Calculated properties

CeZrO₂S₂ (R3m), free-standing 2D crystal, 1L by PBE+D3(BJ) => ΔHf -2.5 eV/atom
Ta2NbSi6 (C222) by PET-MAD-S 1.6 (machine-learned potential) => ΔHf -0.5 eV/atom
YScTa2O8 (P2) by DFT-LDA => ΔHf -3.7 eV/atom
Ca4SiGe (P4/mmm) by SevenNet-0+D3(BJ) (machine-learned potential) => ΔHf -0.6 eV/atom
W2SSe3 (P2/m) by PBE+D3(BJ) => ΔHf -0.7 eV/atom
GeSb₂Se₂Te₂ (R3m), free-standing 2D crystal, 1L by DFT-LDA (remark: doubtful: it includes the strain energy of another functional's geometry) => ΔHf -0.1 eV/atom
Hf5NbC6 (C2/m) by BLYP (remark: doubtful: it includes the strain energy of another functional's geometry) => ΔHf -1.0 eV/atom
GeSi4C (Cm) by DFT (PBEsol) => ΔHf 0.2 eV/atom
NaAgCl₂ (Pmmn) by PET-MAD-S 1.6 (machine-learned potential) => ΔHf -1.4 eV/atom
MgZnSSe (I2₁2₁2₁) by PBE+D3(BJ) (remark: doubtful: the cell isn't fully relaxed) => ΔHf -1.0 eV/atom
Co3Cu2 (P-3m1) by DFT (r2SCAN) (remark: doubtful: it includes the strain energy of another functional's geometry) => ΔHf 0.0 eV/atom
LiSrSbS₃ (P2₁/c) by r²SCAN+SOC (remark: doubtful: it includes the strain energy of another functional's geometry) => ΔHf -1.4 eV/atom
LuYIr₆B₂C₂ (P6̄m2) by RPBE => ΔHf -0.3 eV/atom
GeSiO₄ (P2₁) by PW91 (remark: doubtful: it includes the strain energy of another functional's geometry) => ΔHf -2.0 eV/atom
Cd₂Hg₂Zn₄P₄BrCl₃ (Fmm2) by PET-OMAD-S (machine-learned potential) => ΔHf -0.4 eV/atom
Mg2Cd2Te3Se (C2) by PET-OMat-S (machine-learned potential) => ΔHf -0.7 eV/atom
In₄Ga₄As₇P (Pm) by DFT (PBE) => ΔHf -0.3 eV/atom
RbSrAu₁₀ (P6/mmm) by rev-vdW-DF2 (remark: doubtful: it includes the strain energy of another functional's geometry) => ΔHf -0.3 eV/atom
Sr₃ZrHfSnO₉ (Amm2) by DFT (PBEsol) => ΔHf -3.1 eV/atom
L11 NiCu by DFT-LDA => ΔHf 0.0 eV/atom
tetragonal ZrAl₃ by DFT-LDA (remark: doubtful: it includes the strain energy of another functional's geometry) => ΔHf -0.5 eV/atom [measured: formation enthalpy -206.4 kJ/mol (D023 tetragonal (tI16), 298 K, solution calorimetry in liquid Al)]
Cr₂MoS₆ (C2/m) by DFT (r2SCAN) (remark: doubtful: it includes the strain energy of another functional's geometry) => ΔHf -0.7 eV/atom
chalcopyrite ZnSnAs₂ by PET-OMAD-S+D3(BJ) (machine-learned potential) => ΔHf -0.1 eV/atom [measured: formation enthalpy -0.152 eV/atom]
K₄Na₂MnCl₈ (I4/mmm) by PET-OMat-S (machine-learned potential) => ΔHf -1.9 eV/atom